Crystal	Space group	measured	Theory	Remark	Result
Ag2HgSiSe2S2	Fmm2	-	DFT-r2SCAN	-	band centre from the valence band top (filled shells, Se 4p) -2.99 eV; electrons per atom (filled shells, S 3p) 4.8; band centre from the valence band top (filled shells, S 3p) -3.42 eV
Mg(IO3)2	P21	bulk modulus = 22.2 GPa (powder, high-pressure XRD)	DFT-r2SCAN	-	gap slope with pressure -48.2 meV/GPa; theoretical gap slope with log volume 1.26 eV; theoretical least direct gap slope with log volume 0.73 eV; hydrostatic bulk modulus 26.2 GPa
Ag2MgSb	#139	-	DFT-r2SCAN	-	wavelength (dip in reflectance) 500 nm; reflectance (dip in reflectance) 51 %
Sc2B3C2	#65	-	DFT-r2SCAN	-	nearest neighbours (B–C) 1.42 Å; nearest neighbours (Sc–C) 2.36 Å
Pt6CrSb	#123	-	DFT-r2SCAN	-	site moments (Cr) 3.31 μB
AuAg7F12	#71	-	DFT-HSE06	-	theoretical gap of one spin 1.50 eV
CdPbRb2F6	#225	-	r2SCAN shifted to the HSE06 gap	-	refractive index at long wavelengths 1.58; electronic permittivity 2.49; refractive index at 589 nm 1.60; Abbe number 38; onset of direct absorption at 1 per μm 5.71 eV; theoretical onset above band gap 0.78 eV
Co2MnSc6	#71	-	DFT-r2SCAN	-	states at the Fermi level per eV per atom of its element (Sc 3d) 0.82; states at the Fermi level per eV per atom of its element (Mn 3d) 0.41; states at the Fermi level per eV per atom of its element (Co 3d) 0.55
LuCsP2O7	#14	-	DFT-r2SCAN	-	volume 16.3 Å³/atom
V2CePbO8	#119	-	DFT-r2SCAN	-	bulk modulus 112 GPa
SnInAg6	#187	-	DFT-r2SCAN	-	formation energy -0.01 eV/atom
Tm5Sb3	#62	-	r2SCAN+rVV10	-	plasma frequency 1.44 eV; rms Fermi velocity 1.83 ×10⁵ m/s; resistivity times mean free path 47.1 ×10⁻¹⁶ Ω m²; lowest plasma frequency 1.34 eV; highest plasma frequency 1.48 eV; resistivity times mean free path along best axis 41.9 ×10⁻¹⁶ Ω m²
IrRh3K4S8	#166	-	DFT-r2SCAN	-	mean electron effective mass 0.51 m_e
GaAuPdMg	#47	-	DFT-r2SCAN	-	formation energy -0.53 eV/atom
IrTi2CaO8	#65	-	DFT-r2SCAN	-	energy above hull 105 meV/atom; cohesive energy 5.85 eV/atom; density 5.53 g/cm³; formation energy with spin-orbit coupling -2.417 eV/atom
C10H26IKN2O6	#2	-	r2SCAN+rVV10	-	energy above hull 115 meV/atom; cohesive energy 4.13 eV/atom; density 1.75 g/cm³; formation energy with spin-orbit coupling -0.497 eV/atom
SnMn2Sr2O8	#12	-	r2SCAN+U	-	bulk modulus 127 GPa
Al5Ag6Mg	#65	-	DFT-r2SCAN	-	interband ε2 (3 eV) 11; interband ε2 (5 eV) 2.7
InSrTlCl6	#163	-	r2SCAN+rVV10	-	energy above hull 53 meV/atom; cohesive energy 3.51 eV/atom; density 3.65 g/cm³; formation energy with spin-orbit coupling -1.838 eV/atom
Ba2PN3	#2	-	DFT-r2SCAN	-	electrons per atom (filled shells, Ba 5p) 5.9; band centre from the valence band top (filled shells, Ba 5p) -12.28 eV; electrons per atom (filled shells, P 3p) 1.3; band centre from the valence band top (filled shells, P 3p) -4.87 eV; electrons per atom (filled shells, N 2p) 4.5; band centre from the valence band top (filled shells, N 2p) -2.27 eV
In2Au3Ag3	#47	-	DFT-r2SCAN	-	electrons per atom (filled shells, Ag 4d) 9.8; band centre from the Fermi level (filled shells, Ag 4d) -5.05 eV; electrons per atom (filled shells, Au 5d) 9.7; band centre from the Fermi level (filled shells, Au 5d) -4.77 eV; electrons per atom (filled shells, In 5s) 1.4; band centre from the Fermi level (filled shells, In 5s) -6.07 eV
Na3PoS2	Ibam	-	r2SCAN+rVV10	-	unscreened plasma energy of free electrons 1.54 eV; least unscreened plasma energy over polarisations 0.41 eV; lowest plasmon 1.34 eV; width of clear window above plasmon 0.00 eV; sunlight absorbed by an opaque piece 72 %; daylight through a 10 nm film 76 %
ordered Sr0.75Ca0.25Sn3	#123	-	DFT-r2SCAN	metallic, and in good metals electrons carry most of the heat	bulk over shear modulus 1.72; longitudinal sound speed 3.58 km/s; transverse sound speed 2.05 km/s; mean sound speed 2.27 km/s; Debye temperature 223 K; minimum lattice thermal conductivity 0.46 W/(m K)
Sn4Rh2Ni	#12	-	DFT-r2SCAN	-	mean Bader basin volume (Ni) 14.7 Å³; mean Bader basin volume (Rh) 19.3 Å³; mean Bader basin volume (Sn) 20.6 Å³